{"compound": "Ba3Al2Si2", "system": "(010)-cut slab, approx. thickness 10 Å, Ca instead of the outermost Ba", "method": "GGA-PBE", "DOS within ~0.2 eV of EF [states/eV per atom]": 0.641}
{"compound": "(010)-oriented InSb surface", "space_group": "Pmmn", "system": "15.2 Å thin film", "method": "GGA-PBE", "DOS within ~0.2 eV of EF [states/eV per atom]": 0.544}
{"compound": "CoAl7", "space_group": "C2/m", "method": "PW91", "DOS within ~0.2 eV of EF [states/eV per atom]": 0.459}
{"compound": "B19 MoIr", "space_group": "Pmma", "system": "(001) surface, 9.7 Å film", "method": "GGA-PBE", "DOS within ~0.2 eV of EF [states/eV per atom]": 0.943}
{"compound": "1T-PdTe2", "method": "WC", "DOS within ~0.2 eV of EF [states/eV per atom]": 0.501}
{"compound": "(10-10)-oriented epsilon-Fe surface", "system": "4.3 Å thin film", "method": "GGA-PBE", "remark": "doubtful", "DOS within ~0.2 eV of EF [states/eV per atom]": 2.161}
{"compound": "(11-20)-oriented ordered CdS0.75Te0.25 surface", "space_group": "R-3m", "system": "5.8 Å thin film", "method": "AM05", "DOS within ~0.2 eV of EF [states/eV per atom]": 0.395}
{"compound": "L11 CoPt", "method": "GGA-PBEsol", "DOS within ~0.2 eV of EF [states/eV per atom]": 1.036, "average electron speed at the Fermi level [10⁵ m/s]": 4.009, "DOS spin polarization near EF [%]": -64.12, "largest atomic spin magnetic moment [Bohr magnetons]": 1.848, "measured": "CoPt (P4/mmm): ordered moment = 1.7 μB (powder, for Co, neutron diffraction)"}
{"compound": "B2 AlPd", "space_group": "Pm-3m", "system": "(110) surface, 6.5 Å film", "method": "PW91", "DOS within ~0.2 eV of EF [states/eV per atom]": 0.420}
{"compound": "(110)-oriented NbVO4 surface", "space_group": "I41md", "system": "7.0 Å thin film", "method": "GGA-PBEsol", "DOS within ~0.2 eV of EF [states/eV per atom]": 0.499, "DOS spin polarization near EF [%]": 85.49, "largest atomic spin magnetic moment [Bohr magnetons]": 1.000}
{"compound": "(110)-oriented Nb2RuPt surface", "space_group": "P4/mmm", "system": "4.0 Å thin film", "method": "GGA-PBEsol", "remark": "doubtful", "DOS within ~0.2 eV of EF [states/eV per atom]": 1.088}
{"compound": "(100)-oriented rutile VO2 surface", "space_group": "P42/mnm", "system": "4.6 Å thin film", "method": "GGA-PBE", "DOS within ~0.2 eV of EF [states/eV per atom]": 0.419, "DOS spin polarization near EF [%]": 99.80, "largest atomic spin magnetic moment [Bohr magnetons]": 1.023}